First-principles data

Q: What does r2SCANh give for KNbTeO₆ (Pnma)?
A: The theoretical bandgap is 4.09 eV.

Q: What does r2SCAN+rVV10 give for K₃Sc₃Ti₂O₁₀ (Cmcm)?
A: The theoretical bandgap is 3.76 eV.

Q: What does r2SCAN+U give for Lu₄V₃TcO₁₄ (R3̄m)?
A: The theoretical bandgap is 0.78 eV.

Task: estimate the r2SCANh result for RbAuO₂ (C2/c).
Answer: theoretical bandgap 3.04 eV

Q: What does DFT-PBE give for Ta₂Ni₂BP (P2₁/m)?
A: The theoretical bandgap is 0.00 eV.

Task: estimate the DFT-r2SCAN result for LiOsO₄ (C2/m).
Answer: theoretical bandgap 0.90 eV

Task: estimate the r2SCAN+U result for Ni₂P₂O₇ (nickel diphosphate) (P3̄1m).
Answer: theoretical bandgap 4.15 eV

Task: estimate the DFT-PBE result for BiTeBr (bismuth telluride bromide) (P3m1).
Answer: theoretical bandgap 1.35 eV
As measured, it has a band gap of 0.54 eV.

Q: What does DFT-HSE06 give for Ag₃I₅ (R3̄m)?
A: The theoretical bandgap is 1.17 eV.

Task: estimate the DFT-PBE result for ReO3-type aluminum trifluoride.
Answer: theoretical bandgap 7.42 eV
Experiment gives AlF3 (R-3c) a band gap of 11.0 eV (approximate value).

Task: estimate the HSE06+D3 result for SnP₂S₆ (P312).
Answer: theoretical bandgap 1.86 eV
Experiment gives SnP2S6 (layered rhombohedral R3) a band gap of 2.3 eV (single crystal, UV-Vis-NIR transmission).

Q: What does DFT-r2SCAN give for Zr₂TiNi₉ (R3̄m)?
A: The theoretical bandgap is 0.00 eV.

Task: estimate the DFT-PBE result for Hf₂WO₇ (C2).
Answer: theoretical bandgap 2.60 eV

Task: estimate the DFT-r2SCAN result for KHSO4 (P212121).
Answer: theoretical bandgap 6.29 eV

Task: estimate the DFT-PBE result for Tb₃Nb₂B₁₀ (P6/mmm) (spin polarisation off) (remark: 4f levels left out).
Answer: theoretical bandgap 0.00 eV

Task: estimate the DFT-HSE06 result for AcBe₂F₇ (Cm).
Answer: theoretical bandgap 9.70 eV